{"formula": "In3RuMg2", "sg": "R-3m, No. 166", "xc": "DFT-PBEsol", "volume [Å³ per atom]": 20.7}
{"formula": "ordered SeIBr0.5Cl0.5", "sg": "P1, No. 1", "xc": "HSE06+D3(BJ)", "volume [Å³ per atom]": 34.7}
{"formula": "monochlorosilane (SiH3Cl)", "sg": "Cmc2_1, No. 36", "case": "pressurized to 4 GPa", "xc": "DFT (LDA)", "volume [Å³ per atom]": 11.3}
{"formula": "SnSi7", "sg": "Cm", "xc": "DFT-PBEsol", "volume [Å³ per atom]": 21.6}
{"formula": "YScCS", "sg": "R3m", "xc": "DFT (r2SCAN)", "volume [Å³ per atom]": 17.1}
{"formula": "ZrSi2-type hafnium disilicide", "xc": "DFT (LDA)", "volume [Å³ per atom]": 15.5, "experiment": "volume 16.23 Å³/atom (diffraction)"}
{"formula": "orthorhombic potassium niobate", "case": "+0.8% isotropic strain within the (010) plane", "xc": "DFT (r2SCAN)", "volume [Å³ per atom]": 13.2, "experiment": "unstrained KNbO3 (Amm2): volume 12.94 Å³/atom (diffraction)"}
{"formula": "ordered FeAl0.75Ga0.25Ge", "sg": "I4mm, No. 107", "xc": "hybrid DFT (HSE06)", "volume [Å³ per atom]": 14.0}
{"formula": "Ga2ZnSe2", "sg": "R-3m, No. 166", "xc": "PET-OMat-S (machine-learned potential)", "volume [Å³ per atom]": 28.6}
{"formula": "ordered In0.25Ga0.5Al0.25Sb", "sg": "P-42m, No. 111", "case": "-1% isotropic strain within the (001) plane", "xc": "SevenNet-l3i5 (machine-learned potential)", "volume [Å³ per atom]": 31.2}
{"formula": "Ir2NiCo9", "sg": "P-62m, No. 189", "xc": "r2SCAN+rVV10", "volume [Å³ per atom]": 11.3}
{"formula": "ordered InP0.4As0.2Sb0.4", "sg": "R3m, No. 160", "xc": "DFT (r2SCAN)", "volume [Å³ per atom]": 29.9}
{"formula": "L12-ordered AgCu3", "xc": "DFT-PBEsol", "volume [Å³ per atom]": 12.7}
{"formula": "rhombohedral BaTiO3", "sg": "R3m", "case": "+2% biaxial strain in the (10-10) plane", "xc": "rigid-ion Morse (force field)", "remark": "doubtful", "volume [Å³ per atom]": 13.2, "experiment": "unstrained BaTiO3 (R3m): volume 12.84 Å³/atom (diffraction)"}
{"formula": "ZrSc2CaO6", "sg": "R3, No. 146", "case": "pressurized to 2.5 GPa", "xc": "DFT-PBEsol", "volume [Å³ per atom]": 12.1}
{"formula": "SnRbP", "sg": "R3m, No. 160", "xc": "hybrid DFT (HSE06)", "volume [Å³ per atom]": 31.6}
{"formula": "Cd4Se3O", "sg": "Cm, No. 8", "xc": "MACE-MPA-0 (machine-learned potential)", "volume [Å³ per atom]": 26.1}
{"formula": "Ga3N2As", "sg": "P3m1, No. 156", "case": "-2% isotropic strain within the (10-10) plane", "xc": "DFT (r2SCAN)", "volume [Å³ per atom]": 14.3}
{"formula": "CaZn2Al2Se6", "sg": "P1", "xc": "PET-OMAD-S (machine-learned potential)", "volume [Å³ per atom]": 25.7}
{"formula": "wurtzite-derived MoZn3N4", "case": "-3% isotropic strain within the (001) plane", "xc": "r2SCAN+SOC", "volume [Å³ per atom]": 11.6, "experiment": "unstrained MoZn3N4 (Pmn21): volume 12.33 Å³/atom (295 K, diffraction)"}
{"formula": "Sr2AlNbO6", "sg": "Fm-3m", "xc": "r2SCAN+D3(BJ)-ATM", "volume [Å³ per atom]": 11.7}
{"formula": "AlZnPdRh", "sg": "P4mm, No. 99", "case": "pressurized to 12 GPa", "xc": "DFT-PBEsol", "volume [Å³ per atom]": 12.7}
{"formula": "ordered MoTa0.5Nb0.5C2", "sg": "Pmmm, No. 47", "xc": "r2SCAN+SOC", "volume [Å³ per atom]": 10.8}
{"formula": "ordered AlTe0.25Se0.5S0.25", "sg": "Pm, No. 6", "xc": "rVV10", "volume [Å³ per atom]": 26.7}